First-principles data

Formula, Space group, Case, Theory, Calculated bandgap [eV], measured
NiAuPd2In2, P3m1, on the lattice of NiAuCu2In2, PBE, 0.00, -
In₃PSb₂, Cmcm, -, PBE, 0.00, -
Al₅GaP₆, Pmm2, on the lattice of GaAl5As6, PBE0, 3.13, -
rhombohedral Al4C3, R-3m, +1.5% biaxial strain in the (0001) plane, PW91, 1.35, "unstrained Al4C3 (R-3m): band gap = 2.3 eV (single crystal, optical absorption)"
chalcopyrite InCuSe₂, -, -, HSEsol, 0.54, band gap = 1.02 eV (chalcopyrite)
Mg4S3Te, Pm, "+2.25% uniaxial strain along [010], other dimensions held", r2SCAN, 2.73, -
PdCo₃Fe₄, P4/mmm, P4/mmm order with 50% unlike pairs, LDA, 0.00, -
Li3Sb, Fm-3m, -2.4% biaxial strain in the (111) plane, GW (G₀W₀@PBEsol), 1.29, "unstrained Li3Sb (β, Fm-3m): band gap = 1.25 eV"
Li₂Si₂O₅, Ccc2, -, HSE06@PBE, 7.08, -
ilmenite-type TiMgO₃, -, -, PBEsol0, 5.96, band gap = 3.7 eV (geikielite)
Sn₂LaKO₆, P4/mmm, +2% biaxial strain in the (001) plane, HSE06@PBE, 2.82, -
C₃Si₃N₈, Pm, -, rSCAN, 2.51, -
Pb₃S₂Se, C2/m, +4.5% shear strain between [001] and [010], HSE03, 0.53, -
BiSbSe₃, -, isolated sheet, PBE0@PBE, 1.72, -
WMo3SeTe7, -, sheet, PBE, 0.00, -
Zr₂SrBaO₆, P4/mmm, P4/mmm order with 33% unlike pairs, PBEsol, 3.23, -
TiHfF₈, P2, -, LDA, 4.56, -
Al₂BiGa₅O₁₂, R3, -, vdW-DF, 2.21, -
AlGa₂InO₆, Cm, -1.6% biaxial strain in the (001) plane, PBE, 1.84, -
WSnO₅, Pmc2₁, -1% uniaxial strain along [001], r2SCAN, 1.78, -
BiKO₃, Pm3̄m, on the lattice of KNbO3, rSCAN, 0.00, unstrained BiKO3 (phase not stated): band gap = 2.04 eV
HfSi₃O₈, P3, on the lattice of GeSi3O8, HSE06@PBE, 6.90, -
NaAg4Cl5, C2/m, on the lattice of NaAg4Br5, GFN1-xTB (tight binding), 2.48, -
HfZrO4, R-3m, -, LAK, 4.16, -
Ga₂SeS, P6̄m2, -, vdW-DF-C09, 0.95, -
Ti₃HfSi₈, C222, "+2% biaxial strain in the (001) plane, other dimensions held", LDA, 0.00, -
GaAl2Sb3, I-4m2, -, PBEsol, 0.68, -
BiAgCs₂Br₆, P4/mmm, -, HSE06, 0.00, "BiAgCs2Br6 (double perovskite, Fm-3m): band gap = 1.95 eV"
PbCsClBr₂, P4/mmm, at 1 GPa, HSE06, 2.38, "PbCsClBr2 (alloy, Pnma) at ambient pressure: band gap = 2.59 eV"
Ru3IrO8, Cmmm, "+2% biaxial strain in the (010) plane, other dimensions held", LAK, 0.00, -
GaTlMg₁₀, C2, -, PBE+D3, 0.00, -
Li2TaNbO6, R3, "+3.6% uniaxial strain along [0001], other dimensions held", PBE, 3.45, -